In2GaP3 in I-4m2, tetragonal by PET-OMAD-S (machine-learned potential) -> elastic constant C44 44.74 GPa, Poisson's ratio (Hill average) 0.288, Vickers hardness (empirical estimate) 5.167 GPa, longitudinal speed of sound in a polycrystal 4.991 km/s, transverse speed of sound in a polycrystal 2.725 km/s, elastic Debye temperature 315.6 K
HfZrN2 in R3m by PET-OMat-S (machine-learned potential) -> elastic constant C44 66.21 GPa, Poisson's ratio (Hill average) 0.318, longitudinal speed of sound in a polycrystal 5.827 km/s, transverse speed of sound in a polycrystal 3.009 km/s, elastic Debye temperature 406.0 K
KZnP in P63/mmc, hexagonal by PET-OMAD-S (machine-learned potential) -> elastic constant C44 16.56 GPa, Poisson's ratio (Hill average) 0.216, longitudinal speed of sound in a polycrystal 4.848 km/s, transverse speed of sound in a polycrystal 2.919 km/s, elastic Debye temperature 334.5 K
B2 nickel monoaluminide by DFT-PBEsol -> elastic constant C44 128.7 GPa, Poisson's ratio (Hill average) 0.305, longitudinal speed of sound in a polycrystal 6.759 km/s, transverse speed of sound in a polycrystal 3.582 km/s, elastic Debye temperature 524.6 K; vs lab value: C44 116 GPa, Poisson's ratio 0.31 (CsCl type (B2))
L12 NbIr3 by DFT-PBEsol -> elastic constant C44 269.8 GPa, Drude plasma energy (mean over directions) 5.551 eV, resistivity times mean free path, ρλ (mean over directions) 12.17 10⁻¹⁶ Ω m², Poisson's ratio (Hill average) 0.236, longitudinal speed of sound in a polycrystal 5.809 km/s, transverse speed of sound in a polycrystal 3.415 km/s
ordered Nb0.5Ta0.5 in Pm-3m, cubic by DFT (LDA) -> elastic constant C44 42.61 GPa, Drude plasma energy (mean over directions) 9.467 eV, resistivity times mean free path, ρλ (mean over directions) 3.871 10⁻¹⁶ Ω m², Poisson's ratio (Hill average) 0.387, longitudinal speed of sound in a polycrystal 4.535 km/s, transverse speed of sound in a polycrystal 1.949 km/s
HfRuPtSi2 in I-4m2, tetragonal by PET-OMAD-S (machine-learned potential) -> elastic constant C44 92.58 GPa, Poisson's ratio (Hill average) 0.299, longitudinal speed of sound in a polycrystal 5.292 km/s, transverse speed of sound in a polycrystal 2.833 km/s, elastic Debye temperature 380.0 K
LuRu2Si2 in I4/mmm, tetragonal by PET-OMAD-S (machine-learned potential) -> elastic constant C44 53.97 GPa, Poisson's ratio (Hill average) 0.320, longitudinal speed of sound in a polycrystal 5.204 km/s, transverse speed of sound in a polycrystal 2.679 km/s, elastic Debye temperature 355.6 K
ordered Sc0.5In0.5N in R-3m, rhombohedral by PET-OMat-S (machine-learned potential) -> elastic constant C44 90.97 GPa, Poisson's ratio (Hill average) 0.249, longitudinal speed of sound in a polycrystal 7.106 km/s, transverse speed of sound in a polycrystal 4.106 km/s, elastic Debye temperature 588.4 K
B2 cobalt monoaluminide in Pm-3m, cubic by DFT-PBE -> elastic constant C44 141.2 GPa, Poisson's ratio (Hill average) 0.247, longitudinal speed of sound in a polycrystal 7.281 km/s, transverse speed of sound in a polycrystal 4.220 km/s, elastic Debye temperature 616.3 K; vs lab value: Debye temperature 630 K (calorimetric, adiabatic low-temperature calorimetry)
ordered Sn0.25Si0.75 in P3m1, trigonal by PET-OMAD-S (machine-learned potential) -> elastic constant C44 30.33 GPa, Poisson's ratio (Hill average) 0.279, Vickers hardness (empirical estimate) 5.457 GPa, longitudinal speed of sound in a polycrystal 5.706 km/s, transverse speed of sound in a polycrystal 3.158 km/s, elastic Debye temperature 367.0 K
TiTaWAl5 in P4/mmm by PET-OMAD-S (machine-learned potential) -> elastic constant C44 87.36 GPa, Poisson's ratio (Hill average) 0.272
ZrSiC2 in P3m1, trigonal by PET-OMat-S (machine-learned potential) -> elastic constant C44 39.36 GPa, Poisson's ratio (Hill average) 0.341, longitudinal speed of sound in a polycrystal 7.353 km/s, transverse speed of sound in a polycrystal 3.615 km/s, elastic Debye temperature 506.5 K
BaSiF6 in R-3m by PET-OMAD-S (machine-learned potential) -> elastic constant C44 18.21 GPa, Poisson's ratio (Hill average) 0.298, longitudinal speed of sound in a polycrystal 4.545 km/s, transverse speed of sound in a polycrystal 2.436 km/s, elastic Debye temperature 344.1 K
ordered Ga0.5In0.5N in R-3m, rhombohedral by PET-MAD-S 1.6 (machine-learned potential) -> elastic constant C44 105.7 GPa, Poisson's ratio (Hill average) 0.282, longitudinal speed of sound in a polycrystal 6.666 km/s, transverse speed of sound in a polycrystal 3.673 km/s, elastic Debye temperature 548.1 K
L12 YPd3 by DFT (LDA) -> elastic constant C44 85.32 GPa, Poisson's ratio (Hill average) 0.321, longitudinal speed of sound in a polycrystal 4.890 km/s, transverse speed of sound in a polycrystal 2.511 km/s, elastic Debye temperature 331.0 K; vs lab value: Debye temperature 312 K (polycrystal, calorimetric, low-temperature specific heat)